First-principles data

| Formula | Space group | Case | Method | Remark | Volume [Å3/atom] | experimental value |
|---|---|---|---|---|---|---|
| barium oxide Ba3O | Cmme | - | MACE-MPA-0 (machine-learned potential) | - | 56.4 | - |
| intermetallic VZnCd2In3 | C2/m | - | HSE06 hybrid DFT | - | 21.2 | - |
| vanadium nickel nitride V3NiN | Pm-3m | - | HSE06 hybrid DFT | - | 11.2 | - |
| akimotoite (MgSiO3) | R-3 | +3% biaxial strain in the (11-20) plane | rigid-ion Morse (force field) | - | 9.6 | unstrained MgSiO3 (R-3): volume = 8.75 Å³/atom (diffraction) |
| In2Ga3P4Sb | Cm | -1.2% uniaxial strain along [010] | r2SCAN meta-GGA | - | 23.7 | - |
| Ta2CrOs | P4/mmm | - | DFT (PBEsol) | - | 15.0 | - |
| C20H8I2Mn2O8S2 | P-1 | - | rVV10 | - | 13.7 | - |
| GaAlBAs2P | P1 | - | PET-OMat-S+D3(BJ) (machine-learned potential) | - | 18.6 | - |
| aluminum gallium lead bromide AlGaPbBr6 | R3 | +0.5% uniaxial strain along [11-20] | r2SCAN+D3(BJ) | - | 33.5 | - |
| copper strontium tin selenide Cu2SrSnSe4 | I-42m | at 4 GPa | TPSSh | - | 22.8 | - |
| Ga2B3N3P2 | I-4m2 | - | r2SCAN meta-GGA | doubtful: it relaxed to a cell whose proportions differ from the given one's by over 8% | 10.3 | - |
| CuTePSe | R3m | - | r2SCAN meta-GGA | - | 24.2 | - |
| Mg2FeH6 | Fm-3m | - | MACE-MPA-0 (machine-learned potential) | - | 7.2 | volume = 7.38 Å³/atom (diffraction) |
| intermetallic Pt3CuNi4 | Pmm2 | - | MACE-MPA-0 (machine-learned potential) | - | 13.0 | - |
| Pb5SnZnS7 | R3m | - | DFT (PBEsol) | - | 23.9 | - |
| Ag2AlGaSe4 | I-4 | - | PET-MAD-S 1.6+D3(BJ) (machine-learned potential) | - | 24.3 | - |
| intermetallic TaNbW2Co8 | P3m1 | -4.5% uniaxial strain along [1-100] | HSE06 hybrid DFT | - | 11.8 | - |
| intermetallic Au3Mg4 | I4/mmm | - | HSE06 hybrid DFT | - | 18.7 | - |
| intermetallic TaNb2Ni2Al7 | Cm | -3% uniaxial strain along [010] | DFT (PBEsol) | - | 14.7 | - |
| Hf2ZnC | Cmcm | - | PET-OMAD-S (machine-learned potential) | - | 15.3 | - |
| intermetallic UNi4In | F-43m | +0.5% uniaxial strain along [110] | SevenNet-0 (machine-learned potential) | - | 14.3 | - |
| Al5N2As3 | R3m | - | PET-OMat-S (machine-learned potential) | - | 17.8 | - |
| BeZn2Se2Te | P3m1 | - | r2SCAN meta-GGA | - | 22.7 | - |
| intermetallic SrAu2In2 | P4/nmm | - | WC | - | 24.5 | SrAu2In2 (Pnma): volume = 24.10 Å³/atom (273 K, diffraction) |